Benchmark for C3H20Cl2N2O5Pt (P-1)

Volume: calculated: rVV10 8.997 Å³/atom; r²SCAN+D3(BJ) 8.87 Å³/atom; r²SCAN+rVV10 8.78 Å³/atom | measured: 9.32 Å³/atom (150 K, diffraction)